{"formula": "Ac2MnSnO6", "sg": "C2/m", "xc": "DFT-HSE06", "calculated minimum vertical gap between the valence and conduction bands [eV]": 3.02, "calculated fundamental gap including spin–orbit effects [eV]": 3.03}
{"formula": "C11H10AuCl4N", "sg": "#2", "xc": "DFT-HSE06", "calculated minimum vertical gap between the valence and conduction bands [eV]": 1.77, "calculated fundamental gap including spin–orbit effects [eV]": 1.83, "calculated smallest direct gap including spin–orbit coupling (SOC) [eV]": 1.84}
{"formula": "Li2PbCeCl8", "sg": "#2", "xc": "DFT-HSE06", "calculated minimum vertical gap between the valence and conduction bands [eV]": 2.19, "calculated fundamental gap including spin–orbit effects [eV]": 2.01, "calculated smallest direct gap including spin–orbit coupling (SOC) [eV]": 2.04}
{"formula": "TlPt2Se3", "sg": "#164", "xc": "DFT-HSE06", "calculated minimum vertical gap between the valence and conduction bands [eV]": 1.13, "calculated fundamental gap including spin–orbit effects [eV]": 0.91, "calculated smallest direct gap including spin–orbit coupling (SOC) [eV]": 1.04}
{"formula": "C20H40CoN4O12", "sg": "#2", "xc": "DFT-HSE06", "calculated minimum vertical gap between the valence and conduction bands [eV]": 3.69}
{"formula": "Rb3CeU2S6", "sg": "C2/m", "xc": "DFT-HSE06", "calculated minimum vertical gap between the valence and conduction bands [eV]": 0.80}
{"formula": "RbPH2", "sg": "C2/c", "xc": "DFT-r2SCAN", "calculated minimum vertical gap between the valence and conduction bands [eV]": 2.49}
{"formula": "Ag3IO6", "sg": "#12", "xc": "DFT-HSE06", "calculated minimum vertical gap between the valence and conduction bands [eV]": 0.96, "calculated fundamental gap including spin–orbit effects [eV]": 0.88, "calculated smallest direct gap including spin–orbit coupling (SOC) [eV]": 0.94}
{"formula": "CsYCdBr6", "sg": "#149", "xc": "DFT-HSE06", "calculated minimum vertical gap between the valence and conduction bands [eV]": 4.66, "calculated fundamental gap including spin–orbit effects [eV]": 4.53, "calculated smallest direct gap including spin–orbit coupling (SOC) [eV]": 4.53}
{"formula": "CsNaAsCl6", "sg": "#149", "xc": "DFT-HSE06", "calculated minimum vertical gap between the valence and conduction bands [eV]": 1.05}
{"formula": "skutterudite Sn3Ir2S3", "sg": "#148", "xc": "DFT-HSE06", "calculated minimum vertical gap between the valence and conduction bands [eV]": 1.36, "calculated fundamental gap including spin–orbit effects [eV]": 1.34, "calculated smallest direct gap including spin–orbit coupling (SOC) [eV]": 1.40}
{"formula": "AgBrF5", "sg": "#2", "xc": "DFT-HSE06", "calculated minimum vertical gap between the valence and conduction bands [eV]": 2.54}
{"formula": "silicon dioxide", "sg": "#122", "xc": "GW (G0W0 from r²SCAN)", "calculated minimum vertical gap between the valence and conduction bands [eV]": 9.80, "Z_VBM": 0.82, "quasi-particle pole strength at the conduction band bottom": 0.89, "measured": "SiO2 (P42/mnm): optical gap = 8.75 eV (single crystal, 290 K, optical absorption threshold)"}
{"formula": "KNa2PtO2", "sg": "#58", "xc": "DFT-r2SCAN", "calculated minimum vertical gap between the valence and conduction bands [eV]": 0.37, "calculated fundamental gap including spin–orbit effects [eV]": 0.36}
{"formula": "Cs2AgCdCl5", "sg": "#36", "xc": "DFT-HSE06", "calculated minimum vertical gap between the valence and conduction bands [eV]": 3.89, "calculated fundamental gap including spin–orbit effects [eV]": 3.83}
{"formula": "CsNaUCl6", "sg": "#163", "xc": "DFT-HSE06", "calculated minimum vertical gap between the valence and conduction bands [eV]": 3.33}
{"formula": "Cs2ThBr2Cl4", "sg": "C2/m", "xc": "DFT-HSE06", "calculated minimum vertical gap between the valence and conduction bands [eV]": 5.81, "calculated fundamental gap including spin–orbit effects [eV]": 5.71, "calculated smallest direct gap including spin–orbit coupling (SOC) [eV]": 5.71}
{"formula": "ordered Rb0.5Li0.5LaSe2", "sg": "#63", "xc": "r²SCAN+rVV10", "calculated minimum vertical gap between the valence and conduction bands [eV]": 2.05}
{"formula": "Ba2PbOsO6", "sg": "#2", "xc": "DFT-HSE06", "calculated minimum vertical gap between the valence and conduction bands [eV]": 0.75}
{"formula": "Cr2Ti3Nb(PO4)6", "sg": "P1", "xc": "DFT-HSE06", "calculated minimum vertical gap between the valence and conduction bands [eV]": 1.36}
{"formula": "Rb3AgNp2S6", "sg": "C2/m", "xc": "DFT-HSE06", "calculated minimum vertical gap between the valence and conduction bands [eV]": 2.11}
{"formula": "SrBe2Si2O7", "sg": "Pmn21", "xc": "DFT-HSE06", "calculated minimum vertical gap between the valence and conduction bands [eV]": 7.73, "calculated fundamental gap including spin–orbit effects [eV]": 7.35}
{"formula": "sodium barium orthovanadate", "sg": "#63", "xc": "DFT-HSE06", "calculated minimum vertical gap between the valence and conduction bands [eV]": 4.98, "calculated fundamental gap including spin–orbit effects [eV]": 4.97}
{"formula": "KCuSeBr6", "sg": "#5", "xc": "DFT-HSE06", "calculated minimum vertical gap between the valence and conduction bands [eV]": 1.92, "calculated fundamental gap including spin–orbit effects [eV]": 1.79}